{"formula": "columbite-(Mn) (MnNb2O6)", "xc": "DFT-PBE", "site-resolved spin magnetic moment of Mn [μB]": 4.00}
{"formula": "NbRh3", "sg": "No. 221", "experimental value": "volume = 14.43 Å³/atom (diffraction)", "xc": "rev-vdW-DF2", "volume [Å^3/atom]": 14.5}
{"formula": "rutile MgF2", "sg": "P42/mnm", "case": "on the r2SCAN structure", "experimental value": "band gap = 12.4 eV (reflectance)", "xc": "CAM-B3LYP", "computed minimum direct band gap [eV]": 12.76}
{"formula": "EuF2", "sg": "No. 225", "experimental value": "shear modulus = 30.79 GPa (fluorite, single crystal, 300 K, Hill average of single-crystal constants, ultrasonic pulse), Poisson's ratio = 0.294 (fluorite, 300 K, Hill average, ultrasonic pulse), C11 = 107.4 GPa (fluorite, single crystal, 300 K, ultrasonic), C12 = 43.4 GPa (fluorite, single crystal, 300 K, ultrasonic)", "xc": "RPBE", "isotropic shear modulus [GPa]": 26.1, "polycrystalline elastic modulus E [GPa]": 67.6, "ν (polycrystalline)": 0.294, "elastic stiffness c11 [GPa]": 99.5, "elastic stiffness c12 [GPa]": 32.4, "elastic stiffness c13 [GPa]": 32.4}
{"formula": "Ag2Nb(S2)(P2S6)", "sg": "Pnma", "xc": "HSEsol", "ΔEf [eV per atom]": -0.50}
{"formula": "rhombohedral SbI3", "sg": "No. 148", "experimental value": "formation enthalpy = -100.4 kJ/mol (hexagonal, 298 K)", "xc": "optB88-vdW", "ΔEf [eV per atom]": -0.34}
{"formula": "CsCuZrS3", "sg": "Cmcm", "case": "on the r2SCAN structure", "experimental value": "band gap = 1.42 eV (diffuse reflectance)", "xc": "B3LYP", "computed bandgap energy [eV]": 1.91}
{"formula": "rhombohedral Bi", "sg": "No. 166", "experimental value": "a = 4.55, c = 11.862 Å (rhombohedral)", "xc": "r2SCAN0", "a-axis lattice constant [angstrom]": 4.463, "c [angstrom]": 12.779}